DFT results

* kyanite (Al₂SiO₅), +3% uniaxial strain along [001]: DFT-PBE V/N 9.6 Å³/atom [experiment: unstrained Al2SiO5 (P-1): volume = 9.17 Å³/atom (298 K, diffraction)]
* Ir2RhNiAl4 in P4mm, +2.25% biaxial strain in the (001) plane: DFT-PBE V/N 13.5 Å³/atom
* PbTiO₂S in P4/mmm, No. 123: PET-MAD-S 1.6 (machine-learned potential) V/N 15.3 Å³/atom
* tetragonal YNbO₄ in I4₁/a, No. 88, at 5 GPa: PET-OMat-S (machine-learned potential) V/N 12.3 Å³/atom [experiment: YNbO4 (C2/c) at ambient pressure: volume = 12.22 Å³/atom (diffraction)]
* SrAl₂ZrO₆ in R32, No. 155, at 8 GPa: MACE-MPA-0 (machine-learned potential) V/N 10.1 Å³/atom
* rocksalt GeSe in Fm3̄m, No. 225: SCAN V/N 22.2 Å³/atom [experiment: GeSe (Pnma): volume = 22.91 Å³/atom (diffraction)]
* Fe₂SSe in P6̄m2, No. 187, at 2 GPa: DFT (LDA) V/N 12.2 Å³/atom
* Cu3In2AlO6 in C2/m: DFT-PBE V/N 13.0 Å³/atom
* tetragonal CuI, +1% uniaxial strain along [110]: DFT (LDA) V/N 24.5 Å³/atom [experiment: unstrained CuI (F-43m): volume = 27.74 Å³/atom (diffraction)]
* delafossite PdCoO₂ in R3̄m, No. 166: DFT (LDA) V/N 9.8 Å³/atom
* Ca₂TiGeN₄ in I4̄, No. 82, -1% uniaxial strain along [100]: PET-OMAD-S+D3(BJ) (machine-learned potential) V/N 12.8 Å³/atom
* GaAlN₂ in R3m, No. 160: SevenNet-l3i5 (machine-learned potential) V/N 11.2 Å³/atom
* Pt5AgCu3Al3 in P2/m, -3% biaxial strain in the (100) plane: MACE-MPA-0 (machine-learned potential) V/N 13.9 Å³/atom
* BeSO4 in I-4, -2% uniaxial strain along [110]: DFT-PBEsol V/N 11.7 Å³/atom [experiment: unstrained BeSO4 (I-4): volume = 11.59 Å³/atom (diffraction)]
* AlB₅N₆ in P6̄2m, No. 189: PET-OMAD-S+D3(BJ) (machine-learned potential) V/N 9.2 Å³/atom
* α-LiBO₂, at 4 GPa: DFT-PBEsol V/N 8.3 Å³/atom [experiment: LiBO2 (P21/c) at ambient pressure: volume = 9.26 Å³/atom (diffraction)]